First-principles data

Compound & Symmetry & Case & Functional & Remark & Result & experiment \\
\hline
GeSi2O6 & C222 & -1.2% biaxial strain in the (001) plane & PBEsol & - & lattice constant a 5.081 Å; lattice constant b 8.936 Å; lattice constant c 5.750 Å; density 2.859 g/cm³; mean distance to the nearest neighbour 1.628 Å; shortest distance from Si to its first shell of neighbours 1.611 Å & - \\
HfVS$_2$Se$_2$ & - & sheet & AM05 & - & work function 5.4 eV & - \\
ZnO & F-43m & +1.5% biaxial strain in the (111) plane & PET-OMat-S (machine-learned potential) & - & volume 13 Å³/atom & unstrained ZnO (P63mc): volume = 11.90 Å³/atom (293 K, diffraction) \\
monoclinic sodium hydroxide & - & -3% strain applied along the [100] axis & PET-OMat-S (machine-learned potential) & - & volume 11 Å³/atom & unstrained NaOH (P21/m): volume = 10.98 Å³/atom (diffraction) \\
CsCl-type iron monoaluminide & - & - & MACE-MPA-0 (machine-learned potential) & - & formation energy -0.3 eV/atom & formation enthalpy = -50 kJ/mol (B2) \\
CdCl2-type nickel(II) chloride & - & -4.5% isotropic strain within the (0001) plane & PBE+D3(BJ) & - & lattice constant a 3.293 Å; lattice constant c 17.61 Å; density 3.903 g/cm³; mean distance to the nearest neighbour 2.348 Å; shortest distance from Ni to its first shell of neighbours 2.348 Å; longest distance from Ni to its first shell of neighbours 2.348 Å & unstrained NiCl2 (CdCl2 type, R-3m): a = 3.481, c = 17.3 Å (298 K); unstrained NiCl2 (hexagonal, R-3m): density = 3.55 g/cm³ (298 K) \\
rhombohedral antimony & R$\bar{3}$m & under 4.5 GPa & PBE & - & mean Fermi velocity 6.924 10⁵ m/s & - \\
CsRbAl$_2$BrCl$_5$ & Imm2 & - & PBEsol & - & formation energy -1.5 eV/atom & - \\
In$_2$Hf$_2$O$_7$ & C2/m & - & PBE & doubtful: it includes the strain energy of another functional's geometry & formation energy -2.4 eV/atom & - \\
Zn$_3$SeTe$_2$ & I$\bar{4}$m2 & - & LDA & without LO-TO splitting & highest zone-center phonon frequency 219 cm-1 & - \\
In3Ga2Al2As7 & R3m & +0.5% biaxial strain in the (0001) plane & PBEsol & - & strain normal to the (0001) plane -0.269 % & - \\
CoRuAl$_2$ & P4/mmm & - & PBEsol & - & formation energy -0.6 eV/atom & - \\
InAlN2 & I-42d & +3.6% biaxial strain in the (001) plane & PBEsol & - & energy relative to the unstrained cell 18.15 meV/atom; mean in-plane stress, positive in tension 6.149 GPa & - \\
rutile germania & - & - & PBE0 & - & calculated smallest direct gap 3.808 eV & band gap = 4.6 eV (rutile) \\
ZnCuO$_2$ & P4mm & - & AM05 & - & density of states within about 0.2 eV of the Fermi level 0.228 states/eV per atom; mean Fermi velocity 5.308 10⁵ m/s & - \\
CuGaCr4S8 & F-43m & - & rSCAN & - & largest spin moment on one atom 2.817 μB & ordered moment = 2.47 μB (for Cr, 2 K, powder neutron diffraction) \\
PrCr2Sb & I41/amd & - & PBE & - & lattice constant a 4.814 Å; lattice constant c 31.34 Å & - \\
L12 Pt$_3$Fe & Pm$\bar{3}$m & - & PW91 & not the ground state & density of states within about 0.2 eV of the Fermi level 1.214 states/eV per atom; mean Fermi velocity 2.980 10⁵ m/s; spin polarisation near the Fermi level -38.58 %; shear modulus (Hill average) 76.44 GPa; Young's modulus (Hill average) 205.8 GPa; elastic constant C11 297.1 GPa & - \\
Sn$_2$Sb$_2$Se$_5$ & Cm & -2% strain applied along the [100] axis & SevenNet-0 (machine-learned potential) & - & energy relative to the unstrained cell 1.234 meV/atom; uniaxial stress, positive in tension -0.679 GPa & - \\
niobium(V) oxide (Nb$_2$O$_5$) & I4/mmm & - & r2SCAN & - & calculated band gap 1.4 eV & Nb2O5 (amorphous): band gap = 3.4 eV \\
PbGeBiAs & R3m & -0.75% isotropic strain within the (10$\bar{1}$0) plane & LDA & - & volume 27 Å³/atom & - \\
MgZn$_2$O$_3$ & Cm & ordered Cm structure with 44% unlike-atom pairs & PBE & - & volume 12 Å³/atom & - \\
In$_2$GaP$_3$ & Imm2 & shear strain of +2.25% between the [010] and [001] directions & r2SCAN & - & calculated smallest direct gap 1.260 eV & - \\
SnHfSi$_2$O$_8$ & C2 & - & SevenNet-0 (machine-learned potential) & - & shear modulus (Hill average) 16.55 GPa; Young's modulus (Hill average) 41.88 GPa & - \\